HSE06+D3 run on FrAlHBr3 [Pnma] finished: mean atomic volume = 33.2 Å3/atom
r2SCAN+U run on CrReF6 [I4/mmm, No. 139] finished: total magnetic moment per atom = 0.00 μB per atom
r2SCAN+U run on dititanium trioxide (Ti2O3) [C2/c, No. 15] finished: formation energy from the elements = -3.13 eV atom⁻¹; vs lab value: Ti2O3 (β, R-3c): formation enthalpy -1520.9 kJ/mol (298 K)
r²SCAN run on Ra2PaSbO6 [R3] finished: calculated direct band gap = 2.19 eV
r2SCAN+rVV10 run on TaNCl2 [P2_1/m, No. 11] finished: ρ = 4.52 g/cm³, E_hull (compound itself excluded from the hull) = 62 meV per atom, atomisation energy per atom = 5.40 eV atom⁻¹
r2SCAN+rVV10 run on Hf3Te2 [I4/mmm, No. 139] finished: total magnetic moment per atom = 0.00 μB per atom
HSE06 run on CsHgCl [P63/mmc] finished: calculated direct band gap = 2.71 eV
r²SCAN run on H4P4O12 [I-4, No. 82] finished: formation energy from the elements = -1.86 eV atom⁻¹; vs lab value: HPO3 (amorphous): formation enthalpy -977 kJ/mol, or -2.03 eV/atom
r²SCAN run on lithium hexafluoromanganate(IV) (Li2MnF6) [Im-3, No. 204] finished: mean atomic volume = 36.9 Å3/atom; vs lab value: Li2MnF6 (P-3m1): volume 10.44 Å³/atom (diffraction)
r2SCAN+U run on Tl2MoF6 [I4/mmm, No. 139] finished: mean atomic volume = 18.0 Å3/atom
r2SCAN+rVV10 run on MnCoB4 [Pmn2_1, No. 31] finished: ρ = 6.07 g/cm³, E_hull (compound itself excluded from the hull) = 101 meV per atom, atomisation energy per atom = 5.80 eV atom⁻¹
r²SCAN run on distrontium magnesium disilicate (Sr2MgSi2O7) [P-1, No. 2] finished: mean atomic volume = 12.8 Å3/atom; vs lab value: Sr2MgSi2O7 (P-421m): volume 13.81 Å³/atom (293 K, diffraction)
r²SCAN run on SrBeGe2S6 [I4/mcm, No. 140] finished: formation energy from the elements = -1.00 eV atom⁻¹
r²SCAN run on CoO(OH) [P212121] finished: formation energy from the elements = -1.23 eV atom⁻¹
r²SCAN run on magnesium monosulfide (MgS) [R3m, No. 160] finished: ρ = 2.39 g/cm³, E_hull (compound itself excluded from the hull) = 181 meV per atom, atomisation energy per atom = 3.83 eV atom⁻¹; vs lab value: MgS (Fm-3m): density 2.66 g/cm³ (calculated from X-ray cell), cohesive energy 739 kJ/mol (heats of formation)
PBE run on samarium ditelluride (SmTe2) [I4/mmm, No. 139] (remark: 4f levels left out) finished: calculated band-gap energy = 0.00 eV
PBE run on strontium monotelluride (SrTe) [P6_3/mmc, No. 194] finished: total magnetic moment per atom = 0.00 μB per atom
HSE06 run on AcICl3 [P-1, No. 2] finished: calculated band-gap energy = 2.79 eV
PBEsol+DMFT at 600 K with a fixed double counting, paramagnetic run on Zr5Fe2H12 [Cmmm, No. 65], double counting: fixed, kelvin: 600 finished: paramagnetic DMFT band gap = 0.0 eV, mass enhancement m*/m from DFT+DMFT = 1.8, coefficient of the T-linear electronic heat capacity per formula unit in DMFT = 38.5 mJ/(mol K²), maximum single-axis long-lived local moment of the paramagnetic phase from DMFT = 0.9 Bohr magnetons, max. local √⟨m_z²⟩ (DMFT) = 1.88 Bohr magnetons
r²SCAN run on MgZr2Si2 [P4/mbm, No. 127] finished: ρ = 4.79 g/cm³, atomisation energy per atom = 5.17 eV atom⁻¹, N(E_F) = 0.688 per eV per atom
r²SCAN run on SrCuGe3 [I4mm, No. 107] finished: calculated band-gap energy = 0.00 eV
r2SCAN+U run on Li17Mn7SeO25 [Cm, No. 8], metal: Li, role: cathode finished: mean discharge potential against lithium with a lower cut-off of 1.5 V = 1.83 V, lithium storage capacity with a lower cutoff voltage of 1.5 V = 382 mAh/g, volumetric change when discharged against lithium to a 1.5 V cut-off = 38 %
r²SCAN run on Y3Pt [Pnma, No. 62] finished: ρ = 6.84 g/cm³, E_hull (compound itself excluded from the hull) = -7 meV per atom, atomisation energy per atom = 5.27 eV atom⁻¹, N(E_F) = 0.97 per eV per atom
HSE06 run on copper(II) hydroxyfluoride (Cu(OH)F) [Pna2_1, No. 33] finished: calculated direct band gap = 4.13 eV
r2SCAN+rVV10 run on Ag5Fe3Al2S10 [Pm, No. 6] finished: total magnetic moment per atom = 0.00 μB per atom
r²SCAN run on KB2AsO6 [P1, No. 1], non-spin-polarized finished: mean atomic volume = 11.9 Å3/atom
r²SCAN run on WReB2 [Amm2, No. 38] finished: total magnetic moment per atom = 0.00 μB per atom
r2SCAN+U run on LiHo4CoO8 [C2/m, No. 12] finished: ρ = 9.09 g/cm³, E_hull (compound itself excluded from the hull) = 103 meV per atom
PBE run on NdPt2Al [R-3m, No. 166] (remark: 4f moments left out) finished: total magnetic moment per atom = 0.00 μB per atom
r2SCAN+rVV10 run on CsKH2 [P4/nmm, No. 129] finished: formation energy from the elements = -0.24 eV atom⁻¹
the free ion's multiplets run on Ba2EuAsO6 [Fm-3m, No. 225] finished: free-ion μ_eff of the f ion at 300 K = 3.1 Bohr magnetons
r²SCAN run on KMgFeTe3 [Cmcm, No. 63] finished: calculated direct band gap = 0.92 eV